First-principles data

YAgSSe (P21), As substituting for Se, 1 in 8
functional: HSE06
theoretical widest gap in the density of states around EF: 1.285 eV
theoretical energy gap between occupied and unoccupied states: 0.231 eV
highest spin moment of any atom: 0.216 μB

MnYCsBr6 (P312), (11-20) surface plane, 10.5 Å thick
functional: HISS
CBM depth below vacuum: 2.37 eV

Cr4Mo5 (I4/mmm), W_Mo center (14-fold site), x_W = 6.67%
functional: r2SCAN-L
electronic density of states near the Fermi level (within about 0.4 eV): 0.772 states/eV per atom

W2Nb (Cmmm), (100) surface plane, 4.8 Å thick
functional: r2SCAN+rVV10
electronic density of states near the Fermi level (within about 0.2 eV): 1.035 states/eV per atom

Ca5MgZn2 (Fmmm), neutral Zn interstitial, 32-atom cell, from the pure elements
functional: PBEsol
E_f: 0.19 eV

PdCo4Hf5 (P4/mmm), (101) surface plane, 9.2 Å thick
functional: r2SCAN
highest spin moment of any atom: 1.523 μB

CuGdO2 (R-3m)
functional: SevenNet-l3i5 (machine-learned potential)
bulk modulus K: 111 GPa

GaAlK2Se4 (C2)
functional: AM05
formation enthalpy: -1.01 eV atom⁻¹

B2 RuTi
functional: r2SCAN+SOC
electronic density of states near the Fermi level (within about 0.4 eV): 0.248 states/eV per atom

Sn2Ge9Si (Cm)
functional: PBEsol
remark: doubtful: it relaxed to a cell whose proportions differ from the given one's by over 8%
electronic density of states near the Fermi level (within about 0.4 eV): 0.077 states/eV per atom

GaAl2Mn (P4_2/mnm)
functional: MACE-MPA-0 (machine-learned potential)
C44: 73.70 GPa
ω_max(Γ) of the simulation cell: 334.7 cm-1
MnGa3–MnAl3 mixing energy (P42/mnm endmembers as reference): -1.211 meV atom⁻¹
Poisson's ratio νH in the Hill approximation: 0.266
polycrystalline P-wave velocity: 6.023 km s⁻¹
transverse wave speed cT in a polycrystalline solid: 3.399 km s⁻¹

VCoNi2Si5 (Imm2), (100) surface, 5.7 Å film
functional: PBEsol
electronic density of states near the Fermi level (within about 0.2 eV): 0.491 states/eV per atom

VBaO2H (P4/mmm), neutral O_i center, relative to the pure elements, supercell of 30 atoms
functional: PBEsol
E_f: -2.49 eV

TaSr2N3 (C2/c)
functional: r2SCAN
atomic volume: 17.8 Å³/atom
experiment: volume = 17.68 Å³/atom (diffraction)

Al4GaP2Sb2As (C2)
functional: r2SCAN
formation enthalpy: -0.43 eV atom⁻¹

Cs2LiBiCl6 (Fm-3m)
functional: r2SCAN0
theoretical widest gap in the density of states around EF: 5.687 eV
theoretical energy gap between occupied and unoccupied states: 5.687 eV

VNbN2 (Imm2), (100) surface plane, 5.7 Å thick
functional: PBEsol
specific surface energy: 3.18 J/m2

CaRh2P2 (I4/mmm), As substituting for P, 25% As
functional: LAK
electronic density of states near the Fermi level (within about 0.4 eV): 0.529 states/eV per atom

TlKTe2 (I4/mcm)
functional: PBEsol
bulk modulus K: 19 GPa

Mg2CaPAs (P3m1), neutral P_As center, relative to the pure elements, supercell of 45 atoms
functional: LDA
remark: doubtful: it includes the strain energy of another functional's geometry
E_f: 0.06 eV

Ba4Na4Se3SF4 (I4mm)
functional: r2SCAN
effective mass of electrons: 0.37 m_0

Sn3GeSi2 (Cm), (010) surface plane, 6.4-Å-thick slab passivated with hydrogen
functional: LDA
theoretical min. direct gap: 1.383 eV

Ga2Si2O7 (P2_1/c), (010) surface plane, 14.1 Å thick
functional: PBEsol
specific surface energy: 1.13 J/m2

VMnB6 (Cm)
functional: PBEsol
formation enthalpy: -0.41 eV atom⁻¹

Nb2Ta9 (C2/m), (110) surface plane, 8.9 Å thick
functional: r2SCAN
mean NN distance: 2.733 Å
distance between the top and bottom atomic planes of the slab: 7.875 Å
shortest interatomic distance: 2.625 Å

Au3Rb2Fr (P4/mmm), neutral V_Fr center, relative to the pure elements, supercell of 24 atoms
functional: PBEsol
E_f: 2.40 eV

Mn5Li7O12 (P2/m), Fe_Mn center (site 1 of 3), substituted fraction x = 1/10
functional: HSE06
remark: doubtful: the cells may be in different spin or electronic states, so their differences needn't come from the stated change
electronic density of states near the Fermi level (within about 0.4 eV): 0.032 states/eV per atom
near-EF spin polarization: -20.37 %

BeCu2SiTe4 (I-42m), Se substituting for Te, 1 in 16
functional: HSE06
remark: doubtful: it includes the strain energy of another functional's geometry
energy of substitution: -0.37 eV

Au6CsFrSe4 (C2/m)
functional: r2SCAN
formation enthalpy: -0.53 eV atom⁻¹

CaOBr (C2/m), ultrathin sheet, 1L
functional: rVV10
mh* (harmonic average over directions): 0.797 m_0

Al2Ti6P (P-62m), neutral V_Ti center (13-fold site), 54-atom supercell
functional: MS0
electronic density of states near the Fermi level (within about 0.4 eV): 0.865 states/eV per atom

Li2TlAsS4 (I-42m), (100) surface, 6.6 Å film
functional: HSE06
theoretical energy band gap: 3.00 eV